vdW-DF-cx run on Sr₄AlTaO₈ (#12) (remark: doubtful: it includes the strain energy of another functional's geometry) finished: formation energy = -3.31 eV/atom
rev-vdW-DF2 run on SnGeSTe (#160), sheared by +2.25% between the [11̄00] and [0001] axes finished: calculated band gap = 0.27 eV
DFT (PBEsol) run on Ru₇Co (#38), +1% strain applied along the [001] axis finished: lattice constant a = 2.667 Å, lattice constant b = 8.383 Å, lattice constant c = 9.311 Å, density = 12.23 g/cm³, mean distance to the nearest neighbour = 2.583 Å, shortest distance from Ru to its first shell of neighbours = 2.571 Å
DFT (PBEsol) run on FePO₄-II, under biaxial strain of +2% in the (001) plane finished: net magnetic moment = 0.80 μB/atom
DFT (PBEsol) run on In₆Se₇ (#11) finished: lattice constant a = 9.405 Å, lattice constant b = 4.069 Å, lattice constant c = 17.50 Å, density = 6.262 g/cm³, mean distance to the nearest neighbour = 2.721 Å, β of the conventional cell = 100.6 °; vs lab value: a = 9.433, b = 4.068 Å (300 K, powder X-ray diffraction, on the paper's own axes)
DFT (PBEsol) run on ordered Sc₀.₅Al₀.₅N (#160), under biaxial strain of +0.75% in the (101̄0) plane finished: static dielectric constant = 11.3
r²SCAN+rVV10 run on MgI₂ (#166), under biaxial strain of -1.5% in the (0001) plane finished: calculated smallest direct gap = 4.245 eV
DFT (PBEsol) run on Sn2S3Se, sheet finished: lattice constant a = 3.687 Å, lattice constant b = 6.376 Å, mean distance to the nearest neighbour = 2.592 Å, height between the outermost atoms = 3.095 Å, shortest distance from Se to its first shell of neighbours = 2.682 Å, longest distance from Se to its first shell of neighbours = 2.685 Å
DFT (PBEsol) run on SbNbC₂, free-standing 2D crystal, +1.2% in-plane uniaxial strain perpendicular to the shortest lattice vector (remark: doubtful) finished: ionization energy = 5.85 eV
MACE-MPA-0 (machine-learned potential) run on Cu3ZnO4 (Imm2) finished: formation energy = -0.77 eV/atom
HSE06@PBE run on In2AlP2As (P3m1), at 0.5 GPa finished: calculated band gap = 1.56 eV
PET-OMat-S (machine-learned potential) run on Cd₂Hg₂ZnSe₅ (#44) finished: lowest optical phonon at the zone centre (negative if imaginary) = 22.73 cm⁻¹
DFT (PBE) run on HfSi₃O₈ (#5) finished: formation energy = -2.74 eV/atom
DFT (PBEsol) run on HfTe₅, free-standing 2D crystal, biaxially strained in plane by +3% (remark: doubtful) finished: work function = 4.68 eV
DFT (PBE) run on β-Ga₂O₃ (#12), +3% strain applied along the [010] axis finished: energy relative to the unstrained cell = 6.845 meV/atom, uniaxial stress, positive in tension = 6.698 GPa
PBE+D3(BJ) run on BrF₃ (#36), under biaxial strain of +0.5% in the (001) plane (remark: doubtful) finished: mean electron effective mass = 1.54 m_e
MACE-MPA-0 (machine-learned potential) run on Ba2ZrSnO6 (P4/mmm), +1.2% biaxial strain in the (001) plane finished: energy relative to the unstrained cell = 3.736 meV/atom, mean in-plane stress, positive in tension = 3.226 GPa
LAK run on rock-salt GeC, under biaxial strain of -1.5% in the (001) plane finished: density of states within about 0.2 eV of the Fermi level = 0.365 states/eV per atom, mean Fermi velocity = 6.728 10⁵ m/s, energy relative to the unstrained cell = 5.129 meV/atom, mean in-plane stress, positive in tension = -5.654 GPa
MEAM (force field) run on L12 MnNi₃ (#221), under biaxial strain of -2.25% in the (001) plane finished: volume = 11.1 Å³/atom; vs lab value: unstrained MnNi3 (Pm-3m): volume = 11.60 Å³/atom (diffraction)
MACE-MPA-0+D3(BJ) (machine-learned potential) run on Ga₃As₂Sb (#6) finished: elastic Debye temperature = 266.7 K
TPSS run on TaPtNi₂Si₄ (#6) finished: density of states within about 0.2 eV of the Fermi level = 0.292 states/eV per atom
HSE06@PBE run on MgCd2S2Se (P3m1) finished: calculated band gap = 1.99 eV
DFT (PBE) run on SnBiSbTe₄, free-standing 2D crystal, +1% in-plane uniaxial strain perpendicular to the shortest lattice vector finished: ionization energy = 5.08 eV
PET-OMat-S (machine-learned potential) run on Pb₃C₂Ge (#156) finished: shear modulus (Hill average) = 18.73 GPa, Young's modulus (Hill average) = 50.27 GPa, elastic constant C11 = 78.10 GPa, elastic constant C12 = 31.19 GPa, elastic constant C13 = 46.29 GPa, elastic constant C33 = 77.24 GPa
EAM (force field) run on Ti₃MoCo₂ (#42), +2% strain applied along the [100] axis finished: volume = 15.3 Å³/atom
AM05 run on PbSi3C4 (P3m1) finished: formation energy = 0.41 eV/atom
DFT (PBE) run on Ba2YCu5S6 (C2/m), -1.5% biaxial strain in the (100) plane finished: hole mass (harmonic mean over directions) = 0.712 m_e, energy relative to the unstrained cell = 3.615 meV/atom, mean in-plane stress, positive in tension = -1.815 GPa
HSE06@PBE run on W₃MoSe₄Te₄ (#156), under biaxial strain of -3% in the (0001) plane finished: calculated smallest direct gap = 1.456 eV
HSE06@PBE run on Bi₃SbTe₆ (#8) finished: calculated smallest direct gap = 0.431 eV
DFT (PBEsol) run on Ba2TiTaO6 (P4/mmm), +1.6% uniaxial strain along [001] finished: calculated band gap = 0.00 eV
DFT (PBE) run on CdMnTi2O6 (R-3), R-3 order with 100% unlike pairs (remark: doubtful) finished: hole mass (harmonic mean over directions) = 4.237 m_e
DFT (PBE) run on InB2P3 (R3), +2% biaxial strain in the (11-20) plane, other dimensions held finished: hole mass (harmonic mean over directions) = 0.356 m_e, energy relative to the unstrained cell = 7.860 meV/atom, mean in-plane stress, positive in tension = 3.829 GPa